| Crystal | Space group | System | expt. | Method | Remark | Result |
|---|---|---|---|---|---|---|
| BiNb15N20 | Cm | - | - | r2SCAN | - | atomic volume 11.6 Å³/atom |
| monoclinic Hf15Ge16Bi | Cm, no. 8 | - | - | r2SCAN | - | density 11.28 g/cm^3; E_hull (compound itself excluded from the hull) 105 meV/atom; cohesive energy 5.54 eV atom⁻¹; density of states at the Fermi level 0.23 per eV per atom |
| Y4Hf4ON7 | R3m | no spin | - | r2SCAN | - | atomic volume 12.8 Å³/atom |
| MnSnTeO6 | P321 | - | ordered moment = 5.1 μB (chiral trigonal, MnSb2O6 type, for Mn, 3 K, neutron powder diffraction), saturation moment per atom = 0.5444 μB (chiral trigonal, MnSb2O6 type, powder, 2.5 K, pulsed-field magnetisation) | r2SCAN | the magnetic order is undecided | largest atom-resolved magnetic moment 4.18 μ_B; saturation magnetisation μ_0M_s 0.00 T; energy by which FM order is favored over the best competing order -8 meV per magnetic atom |
| rhombohedral La2Pd15Ag2 | R-3m, no. 166 | - | - | r2SCAN | - | net magnetization 0.00 Bohr magnetons per atom |
| monoclinic Mg2InSbN4 | Pc, no. 7 | - | - | r2SCAN | - | incompressibility 129 GPa |
| Heusler Cu2ZrAl | - | (211)-oriented surface | - | r2SCAN | - | surface formation energy 1.87 J/m² |
| monoclinic K2Sn2Se5 | C2/c, no. 15 | - | - | HSE06 | - | calculated band gap 1.64 eV |